DFT results

1. CoSi (space group Pnma), under uniaxial strain of +0.5% in the [010] direction: GFN1-xTB (tight binding) (remark: doubtful: it relaxed to a cell whose proportions differ from the given one's by over 8%) elastic strain energy 0.049 meV/atom, σ_uniaxial (tensile > 0) 0.305 GPa
2. Rh7Ga (space group Fm-3m): r²SCAN (remark: without LO-TO splitting) highest optical phonon frequency at Γ 264 cm⁻¹
3. Pb3Ge2Si (space group P3m1): GGA-PBEsol C33 80.29 GPa, C44 19.24 GPa, Poisson's ratio (Hill) 0.287, longitudinal wave velocity of the polycrystalline aggregate 3.183 km/s, transverse wave speed cT in a polycrystalline solid 1.740 km/s, Debye temperature from elastic wave velocities 184.0 K
4. Y5Si2O12 (space group C2/m): r²SCAN lattice parameter a 12.06 Å, b 5.582 Å, lattice constant c 7.172 Å, mass density 4.985 g/cm³, avg. NN distance rNN 2.011 Å, conventional unit cell angle β 107.1 deg
5. KLiTe (space group P4/nmm): PBEsol+D3(BJ) (remark: doubtful) hole effective mass (harmonic mean over directions) 0.584 m0
6. Rh4As4SO3 (space group Cm): HISS mean atomic volume 14 A^3/atom
7. Fr4SeS5 (space group Cm): r2SCAN+D3(BJ)-ATM+SOC mixing enthalpy with respect to Cmc21 Fr2Se3 and Cmc21 Fr2S3 -1.036 meV/atom
8. D022 VPt3, under biaxial strain of +3% in the (100) plane: HSE computed band gap 0.0 eV
9. Cu2SnTe3 (space group Cm): DFT-LDA mean atomic volume 28 A^3/atom
10. MgTiGa2 (space group P4/mmm): GGA-PBEsol computed band gap 0.0 eV
11. RbO2Cl (space group Cmcm), under biaxial strain of +0.5% in the (001) plane: r2SCAN+D4 computed minimum vertical band gap 3.407 eV
12. ScSi2NbO8 (space group I-4): r²SCAN formation enthalpy -3.1 eV atom⁻¹
13. GeNb2SiSb2 (space group P-4m2): HSE mean atomic volume 18 A^3/atom
14. Pt7Ni (space group Fm-3m), under biaxial strain of +1% in the (001) plane: MEAM (force field) mean atomic volume 15 A^3/atom
15. ZnHfF6 (space group R-3): PBEsol+U mean atomic volume 16 A^3/atom
16. HfIrSn (space group F-43m): GGA-PBEsol C44 43.05 GPa, Poisson's ratio (Hill) 0.365, longitudinal wave velocity of the polycrystalline aggregate 4.149 km/s, transverse wave speed cT in a polycrystalline solid 1.913 km/s, Debye temperature from elastic wave velocities 233.5 K
17. TaNb2S6H3 (space group Cm): rVV10 formation enthalpy -0.9 eV atom⁻¹
18. Zr2InAl (space group P4/mmm), under biaxial strain of -0.5% in the (100) plane: HISS computed band gap 0.0 eV
19. K2FeGeTe4 (space group I-42m): GGA-PBEsol formation enthalpy -0.4 eV atom⁻¹
20. KBaTa2O6 (space group Fm-3m): PET-OMat-S (machine-learned potential) mean atomic volume 14 A^3/atom
21. RbAu2AsSe4 (space group I222), under an applied pressure of 1.5 GPa: HSE mean atomic volume 29 A^3/atom
22. Mg3Cu4S5Se2 (space group R3m): GGA-PBEsol density of states within about 0.4 eV of the Fermi energy 0.686 states/eV per atom
23. Cu2CdGeTeSSe2 (space group Cm): SG4 formation enthalpy -0.3 eV atom⁻¹
24. hexagonal diamond Si (space group P63/mmc), +3% shear strain between [1-100] and [0001]: PET-MAD-S 1.6 (machine-learned potential) (remark: without LO-TO splitting) highest optical phonon frequency at Γ 509 cm⁻¹ [expt.: unstrained Si (4-layer polytype, P63/mmc): highest zone-centre phonon = 516 cm⁻¹ (powder, Raman at room temperature)]
25. YAuIn (space group P-62m): GGA-PBEsol mean atomic volume 22 A^3/atom [expt.: volume = 22.24 Å³/atom (diffraction)]
26. InAsS4 (space group I-4): r2SCAN+D4 hole effective mass (harmonic mean over directions) 0.920 m0
27. CdLa2SiO6 (space group R-3): GGA-PBEsol static relative permittivity 27
28. RuPt (space group Pmmn): HISS computed band gap 0.0 eV
29. AlTe (space group Fm-3m): GGA-PBEsol mean atomic volume 24 A^3/atom
30. Sc2In3Ga3N8 (space group P3m1): GGA-PBEsol conduction-band effective mass 0.16 m0
31. VRh (space group Cmmm): DFT-LDA formation enthalpy -0.4 eV atom⁻¹
32. K2HfF4Cl2 (space group C2/m): r2SCAN+SOC formation enthalpy -3.2 eV atom⁻¹